Calculated properties

formula & space group & system & theory & result & observed \\
\hline
Cu1 Fe3 Pt4 & P4/mmm, no. 123 & - & EAM (force field) & shear modulus (Hill average) 56.27 GPa; Young's modulus (Hill average) 154.9 GPa; elastic constant C11 308.8 GPa; elastic constant C12 139.3 GPa; elastic constant C13 189.8 GPa; elastic constant C33 228.8 GPa & - \\
Al2 As1 S6 Sb1 Se2 & P1, no. 1 & - & GGA-PBEsol & volume 25.3 Å³/atom & - \\
Fe2Ru9Cu & P4/mmm & +1.5% biaxial strain in the (001) plane, other dimensions held & MACE-MPA-0 (machine-learned potential) & energy relative to the unstrained cell 10.22 meV/atom; mean in-plane stress, positive in tension 7.832 GPa & - \\
U2Cu4Sb5 & I4/mmm & - & PET-OMat-S (machine-learned potential) & elastic constant C44 27.53 GPa; Poisson's ratio (Hill average) 0.319; longitudinal speed of sound in a polycrystal 3.554 km/s; transverse speed of sound in a polycrystal 1.833 km/s; elastic Debye temperature 220.4 K & - \\
Al3 As4 In3 P2 & P3m1, no. 156 & -0.75% biaxial strain in the (0001) plane & SevenNet-l3i5 (machine-learned potential) & volume 25.2 Å³/atom & - \\
Hg7 S2 Te5 & R3m, no. 160 & - & r²SCAN & energy of formation -0.16 eV/atom & - \\
Bi1 Hg2 In1 Sr1 & C2/m, no. 12 & +2% biaxial strain in the (010) plane, other dimensions held & GGA-PBEsol & calculated band gap 0.00 eV & - \\
C10H4N2S2 & P21/c, no. 14 & +1% biaxial strain in the (010) plane & r2SCAN+D3(BJ) & lattice constant a 3.859 Å; lattice constant b 9.652 Å; lattice constant c 11.90 Å; density 1.622 g/cm³; mean distance to the nearest neighbour 1.238 Å; shortest distance from S to its first shell of neighbours 1.707 Å & C10H4N2S2 (P21/c): a = 3.908, b = 9.883, c = 12.009 Å (single crystal, 293 K, single-crystal X-ray diffraction, on the paper's own axes) \\